First-principles data

| formula | space group | system | functional | remark | result | lab value |
|---|---|---|---|---|---|---|
| PtPd3Ge2Si2 | Pm | at p = 2 GPa | DFT (PBEsol) | - | atomic volume 15.1 Å^3/atom | - |
| Si4GeC3 | P-43m | - | MS2 | doubtful | density of states within about 0.2 eV of the Fermi energy 0.091 states/eV per atom | - |
| CuAgNiGa | F-43m | - | DFT (PBE) | - | atomic volume 13.8 Å^3/atom | - |
| NiAs-type BeTe | P63/mmc | - | PET-MAD-S 1.6 (machine-learned potential) | - | ΔE relative to the ZB phase 558.0 meV atom⁻¹ | - |
| SnF2 | P42/mnm | - | PBE0@PBE | - | theoretical direct gap E_g,dir 4.401 eV | - |
| SnGe2Si | Cm | R3m order with 25% unlike pairs | PET-MAD-S 1.6 (machine-learned potential) | - | atomic volume 25.3 Å^3/atom | - |
| SrCaO2 | Pnma | - | DFT-LDA | - | E_f -3.28 eV/atom | - |
| KNaAgI3 | Pmm2 | - | DFT (PBEsol) | - | E_f -1.08 eV/atom | - |
| Hf2Ti2CrC5 | R-3m | ε_biax = +1% in the (0001) plane | DFT (PBEsol) | - | energy relative to the unstrained structure 3.551 meV atom⁻¹; mean in-plane normal stress in the tension-positive convention 5.491 GPa | - |
| Tl3AsSe3 | R3m | - | rSCAN | - | atomic volume 30.1 Å^3/atom | volume 28.50 Å³/atom (diffraction) |
| NiReS4 | P2/m | - | DFT (PBE) | - | atomic volume 15.7 Å^3/atom | - |
| Cd2Zn3Se4Te | Imm2 | - | DFT (PBE) | - | m_e* 0.06 m₀ | - |
| LaCr2BO6 | R32 | - | PBE+U | not the ground state | net magnetic moment μ 0.60 μB/atom | - |
| GaAlO3 | R32 | - | DFT (PBEsol) | - | crystallographic density D_x 5.246 g/cm3; ⟨d_NN⟩ 1.898 angstrom; a 4.896 angstrom; cell length c 13.24 angstrom; mean Ga-site bond distance (CN = 6) 1.999 angstrom | - |
| YHg | Pm-3m | on the lattice of CaHg | MACE-MPA-0 (machine-learned potential) | - | bulk modulus B_0 46 GPa | - |
| CdSbBiS | P4/nmm | at 3 GPa | DFT-LDA | - | theoretical band-gap energy 0.00 eV | - |